First-principles data

HSE06 predicts that Cd4SSeTe2 (Pmmm, #47) has a theoretical band gap of 0.00 eV.
MS0 gives the (10-10) face of Al2Ga3Y (P-3m1, #164) (7.8 Å thick layer) a density of states within about 0.2 eV of the Fermi level of 0.354 states/eV per atom.
r²SCAN predicts that the (100) face of Ge2Ir2U (P4/nmm, #129) (8.3 Å thick layer) (remark: not the ground state) has a magnetic moment of 0.41 μB per atom.
r²SCAN predicts that a Sn atom occupying a Zr lattice site in scheelite-type zirconium orthosilicate (1 out of 8) has a substitution energy of 6.61 eV.
HSE06 gives the (10-10) face of Ca2Cu3Ga (P6_3/mmc, #194) (13.8 Å thick layer) a theoretical band gap of 0.00 eV.
r²SCAN-L gives Ga substituting for Si in FeSi2 (P4/mmm) (1 in 16) a density of states within about 0.4 eV of the Fermi level of 0.343 states/eV per atom.
HSE06 predicts that a neutral Al antisite on the Ga site (site 1 of 3) in AlGa3N4 (Fmm2, #42) (32-atom supercell) has a theoretical widest gap near the Fermi level of 3.703 eV and a theoretical gap between filled and empty levels of 3.703 eV. In the lab, Al0.25Ga0.75N (alloy, amorphous) shows an optical gap of 4.1 eV (film, from transmission cutoff near 300 nm, UV-visible transmission).
r²SCAN+rVV10 gives the (100) surface of Pd6ZnSi (I4/mmm) (6.1 Å film) a work function of 5.09 eV.
HISS gives Re substituting for Mo in wolframite-type NiMoO4 (P2/c) (1 in 4) (remark: not the ground state; doubtful) a theoretical widest gap near the Fermi level of 2.091 eV. In the lab, undoped NiMoO4 (P2/c) shows a band gap of 1.7 eV (polycrystal, 295 K, optical reflectance edge).
rVV10 predicts that Ta4MoS10 (R3m) has a formation energy of -1.11 eV per atom.
r²SCAN gives AuCuPt2 (P6_3/mmc, #194) a lattice constant a of 2.763 Å, a lattice constant c of 18.18 Å, a density of 17.98 g/cm³, a mean distance to the nearest neighbour of 2.655 Å and a shortest distance between two atoms of 2.618 Å.
r²SCAN+SOC predicts that HfPtGe (P-62m) has a density of states within about 0.2 eV of the Fermi level of 0.328 states/eV per atom.
optB88-vdW predicts that a neutral Al antisite on the Ru site in Al2PtRu (P4/mmm, #123) (32-atom supercell) has a density of states within about 0.4 eV of the Fermi level of 0.256 states/eV per atom.
r²SCAN+SOC predicts that the (110) face of PdTa5 (P4/mmm, #123) (9.3 Å thick layer) has a density of states within about 0.2 eV of the Fermi level of 1.013 states/eV per atom.
r²SCAN gives Al2FeLaNi (P4/nmm, #129) a magnetic moment of 0.35 μB per atom.
PBE0 predicts that zinc(II) selenide (Cmc2_1, #36) has a volume of 23.1 Å³ per atom. Measurements on ZnSe (F-43m) find a volume of 22.76 Å³/atom (diffraction).
HSE03 gives the (101) face of FMnRaSb (P4/nmm, #129) (8.2 Å thick layer) (remark: not the ground state) a density of states within about 0.2 eV of the Fermi level of 0.227 states/eV per atom, a spin polarisation near the Fermi level of -66.49 % and a largest spin moment on one atom of 4.452 μB.
r²SCAN-L gives a Zr atom occupying a Ta lattice site (site 1 of 2) in CTaTi (R3m, #160) (1 out of 8) a density of states within about 0.4 eV of the Fermi level of 0.643 states/eV per atom.
revPBE0 predicts that a Ru atom occupying an Al lattice site in chalcopyrite silver aluminum disulfide (1 out of 10) has a theoretical widest gap near the Fermi level of 1.937 eV, a theoretical gap between filled and empty levels of 1.937 eV, a net spin moment of the cell of 1 μB and a largest spin moment on one atom of 0.631 μB. As measured, undoped AgAlS2 (chalcopyrite, I-42d) has a band gap of 3.13 eV.
r²SCAN predicts that the (100) face of AuCu2Zn (I-4m2, #119) (3.8 Å thick layer) has a mean distance to the nearest neighbour of 2.558 Å, a distance between the film's outermost nuclei of 1.963 Å and a shortest distance between two atoms of 2.524 Å.
PBE0-1/3 predicts that a neutral Na antisite on the Mg site in KMg2NaP2 (P4mm, #99) (24-atom supercell) has a theoretical widest gap near the Fermi level of 1.878 eV, a theoretical gap between filled and empty levels of 0.000 eV, a net spin moment of the cell of 1 μB and a largest spin moment on one atom of 0.179 μB.
r²SCAN+SOC gives a neutral vanadium vacancy defect in C3HfNbV (P3m1, #156) (24-atom supercell, referenced to the pure elements) a formation energy of 5.89 eV.
PBEsol gives K2MnHgCl6 (P-1) (remark: not the ground state) a lowest optical phonon at the zone centre (negative if imaginary) of 31.38 cm⁻¹.
HSE06 predicts that an Au atom occupying a Pt lattice site (9-fold site) in AsBaPt3 (C2/c, #15) (1 out of 18) has a density of states within about 0.4 eV of the Fermi level of 0.350 states/eV per atom.